[DFT-HSE06] ZnHfF6 (Fm-3m): computed smallest direct gap = 9.24 eV
[DFT-HSE06] CuMg2AlSe4 (Pmn2_1, No. 31): computed smallest direct gap = 2.79 eV, computed band-gap energy (incl. SOC) = 2.73 eV
[DFT-HSE06] NaCaSiO3(OH) (P21): computed smallest direct gap = 6.29 eV
[DFT-HSE06] LiNdO2 (P21/c) (remark: 4f levels left out): computed smallest direct gap = 5.39 eV
[DFT-HSE06] Cu2HgGeSeS3 (Cm, No. 8): computed smallest direct gap = 0.94 eV, computed band-gap energy (incl. SOC) = 0.93 eV
[DFT-HSE06] SrYScTe4 (Pnma): computed smallest direct gap = 1.27 eV, computed band-gap energy (incl. SOC) = 1.06 eV, calculated density = 5.32 g/cc, E_compound − E_competing phases = 3 meV atom⁻¹
[DFT-HSE06] K4ZnAs2 (R-3m): computed smallest direct gap = 1.44 eV, computed band-gap energy (incl. SOC) = 1.35 eV
[DFT-HSE06] K4GeSe4 (P-42_1c, No. 114): computed smallest direct gap = 2.96 eV, computed band-gap energy (incl. SOC) = 2.88 eV [lab value: K4GeSe4 (cubic): band gap 2.46 eV]
[DFT-HSE06] In2TeSe2 (I4_1md, No. 109): computed smallest direct gap = 2.19 eV, computed band-gap energy (incl. SOC) = 2.02 eV
[DFT-HSE06] AgIn3As2Te2 (P-4m2): computed smallest direct gap = 0.42 eV, computed band-gap energy (incl. SOC) = 0.25 eV
[DFT-HSE06] indium tantalate (Cmcm, No. 63): computed smallest direct gap = 5.04 eV
[DFT-HSE06] Rb2Te3 (Pnma, No. 62): computed smallest direct gap = 1.63 eV
[DFT-HSE06] LuWO4 (P-1, No. 2): computed smallest direct gap = 2.04 eV, calculated density = 9.43 g/cc, E_compound − E_competing phases = 111 meV atom⁻¹
[DFT-HSE06] ordered CuIn0.5Al0.5Te2 (I-4, No. 82): computed smallest direct gap = 1.55 eV, computed band-gap energy (incl. SOC) = 1.31 eV
[HSE06+D3] YZnAsO (P4/nmm): computed smallest direct gap = 1.84 eV, computed band-gap energy (incl. SOC) = 1.74 eV, calculated density = 6.20 g/cc, E_compound − E_competing phases = -49 meV atom⁻¹ [lab value: band gap 1.9 eV (optical)]
[DFT-HSE06] strontium arsenate (R-3m, No. 166): computed smallest direct gap = 6.21 eV, computed band-gap energy (incl. SOC) = 6.14 eV